PBEsol run on ordered W₀.₅Mo₀.₅N in P3m1, #156, [0001] axis strained uniaxially by +2.25% finished: calculated E_gap = 0.00 eV
LDA run on ordered Hf₀.₅Zr₀.₂₅Ti₀.₂₅O₂ in P4̄2m, #111, [100] axis strained uniaxially by +0.75% finished: calculated E_gap = 3.33 eV
revPBE run on YSc₄In₃N₈ in Pm, #6, -2% (001) biaxial strain finished: calculated E_gap = 1.13 eV
GW (G0W0@PBEsol) run on In₂PBr in R3m, #160 finished: calculated E_gap = 1.64 eV
WC run on Mg₂Si in Fm3̄m, #225 (remark: doubtful: the gap is so narrow that the bands may be crossed or inverted) finished: calculated E_gap = 0.12 eV; vs measured: band gap = 0.77 eV (antifluorite, 0 K)
PBEsol run on K₂TiMoO₆ in Amm2, #38 finished: calculated E_gap = 0.55 eV
GW (G0W0@PBE) run on rutile MgF₂, [100] axis strained uniaxially by -4.5% finished: calculated E_gap = 11.46 eV; vs measured: unstrained MgF2 (P42/mnm): band gap = 12.4 eV (reflectance)
WC run on VW₂CN₂ in P3m1, #156, constrained to the NbW₂CN₂ lattice finished: calculated E_gap = 0.00 eV
r2SCAN run on tetragonal PbTiO₃ in P4mm, #99 finished: calculated E_gap = 2.12 eV
PBEsol+D3(BJ) run on GaN in P6̄m2, #187 finished: calculated E_gap = 0.00 eV; vs measured: GaN (wurtzite, P63mc): band gap = 3.4 eV (optical)
PBE0 run on GaS in P-6m2, +3% biaxial strain in the (0001) plane, other dimensions held finished: calculated E_gap = 2.51 eV; vs measured: unstrained GaS (phase not stated): band gap = 2.5 eV (indirect, bulk)
GW (G0W0@PBEsol) run on HfSnO₄ in Cmmm, #65, [100] axis strained uniaxially by -2.4% finished: calculated E_gap = 4.19 eV
GW (G0W0@PBE) run on KMgP in P4/nmm, #129, -3% (110) biaxial strain finished: calculated E_gap = 2.97 eV
r2SCAN run on SiO2 in P6222 finished: calculated E_gap = 6.21 eV; vs measured: SiO2 (amorphous): band gap = 9.1 eV
GW (G0W0@PBE) run on RbF in P6₃/mmc, #194 finished: calculated E_gap = 8.23 eV; vs measured: RbF (Fm-3m): band gap = 10.4 eV
HSE06 run on AlTaO₄ in I4̄m2, #119 finished: calculated E_gap = 3.72 eV
HSE06@PBE run on Li₁₆Ta₂P₈O in R3̄, #148 finished: calculated E_gap = 2.49 eV
revPBE run on Zr3HfTi4Si8 in Pmm2 finished: calculated E_gap = 0.00 eV
HSEsol run on Pt₃CdSe₄, 2D sheet finished: calculated E_gap = 1.10 eV
PBEsol+D3(BJ) run on Mg₆ZnSe₇ in R3̄m, #166 finished: calculated E_gap = 0.94 eV
PW91 run on NbMoCN in P3m1 finished: calculated E_gap = 0.00 eV
PBE+D3(BJ) run on Ga2TeSe in P63mc, +3% biaxial strain in the (0001) plane finished: calculated E_gap = 0.26 eV; vs measured: GaTe0.5Se0.5 (alloy, monoclinic, C2/m): band gap = 1.8 eV (nanostructure, photoluminescence)
LDA run on In2GaAlO6 in P-6m2 finished: calculated E_gap = 1.92 eV
PBE run on Sb₂AlAs₃ in P3m1, #156, constrained to the In₂AlAs₃ lattice finished: calculated E_gap = 0.00 eV
optB86b-vdW run on LaYAl2O6 in I-42m, -3% biaxial strain in the (001) plane finished: calculated E_gap = 3.37 eV
PBEsol run on ordered PbSe₀.₅Te₀.₅ in P3m1, #156 finished: calculated E_gap = 0.84 eV; vs measured: PbSe0.5Te0.5 (alloy, Fm-3m): band gap = 0.3 eV (300 K, optical gap)
LDA run on Pb₂ZrSnO₆ in I4mm, #107, under biaxial strain of +1% in the (001) plane, other dimensions fixed finished: calculated E_gap = 2.29 eV
HSE03 run on Sr2ZrTiO6 in I4/m finished: calculated E_gap = 3.92 eV
PBEsol run on Li₂GeMoSe₆ in R3̄, #148 finished: calculated E_gap = 0.00 eV
PBEsol run on RbPbI₂Br in Pmmm, #47, under an applied pressure of 4 GPa finished: calculated E_gap = 1.21 eV
PBEsol0 run on HfSeS in P3̄m1, #164, -1.5% (0001) biaxial strain finished: calculated E_gap = 1.14 eV
r²SCANh run on Ge₄ScBi₃Te₁₀ in Pm, #6, -0.75% (001) biaxial strain (remark: doubtful: the step to a band edge, which was taken from another method's bands, may not hold here) finished: calculated E_gap = 1.08 eV